crystal & symmetry & system & observed & method & remark & result \\
\hline
B27 titanium monosilicide & - & (001) surface, 4.9 Å film & - & rev-vdW-DF2 & - & work function φ 4.6 eV \\
Ga6Te3SeS2 & - & sheet & - & PET-OMat-S (machine-learned potential) & - & heat of formation -0.4 eV/atom \\
zinc-blende InP & F-43m & - & volume 25.41 Å³/atom (diffraction) & CHGNet 0.3.0 (machine-learned potential) & - & average volume per atom 26 Å³ per atom \\
La4BiSb & I4mm & (100) surface, 7.0 Å film & - & PBE & - & DOS within ~0.2 eV of EF 1.463 states/eV per atom \\
L10 MnGa & P4/mmm & - & - & PBE+rVV10L & - & magnetization M 1.2 μB/atom \\
Fe2SbAsS2 & P-1 & (001) surface, 10.8 Å film & - & revPBE & doubtful: it includes the strain energy of another functional's geometry & surface energy 0.8 J m-2 \\
Ag2CuSn & Pmn21 & - & - & r²SCAN & - & average volume per atom 17 Å³ per atom \\
D019 MoCo3 & - & (0001) surface, 8.2 Å film & - & r²SCAN & doubtful & work function φ 4.9 eV \\
ordered Hf0.5Zr0.5N & C2/m & (010) surface, 4.8 Å film & - & r²SCAN & - & DOS within ~0.2 eV of EF 0.620 states/eV per atom \\
CdZnS2 & P3m1 & (11-20) surface, 7.9 Å film & - & r²SCAN & - & CBM depth below vacuum 3.8 eV \\
α-cristobalite silicon(IV) oxide & P43212 & (001) surface, 8.6 Å film & SiO2 (amorphous): ionisation energy 9.4 eV & HSE06@PBE & - & ionisation energy 9.3 eV \\
ZrSe2 & Pca21 & (100) surface, 6.7 Å film & ZrSe2 (P-3m1): electron affinity 5.02 eV ((001) face, photoemission threshold minus known band gap) & HSE06@PBE & - & CBM depth below vacuum 2.9 eV \\
r-boron nitride & R3m & ultrathin sheet, 1 layer & - & LDA (VWN) & - & harmonic mean of the directional hole effective masses 0.626 m₀ \\
YRu2P2 & I4/mmm & (100) surface, 6.0 Å film & - & AM05 & - & theoretical bandgap 0.0 eV \\
Rb4MoSe4 & P-43m & - & - & PBE & - & heat of formation -0.8 eV/atom \\
Nb2Cd3Sb3P & R3m & - & - & PET-OMAD-S (machine-learned potential) & doubtful: the cell and its end members may not have kept one structure & formation energy referenced to the P-43m phases of Nb2Cd3P4 and Nb2Cd3Sb4 -27.38 meV per atom \\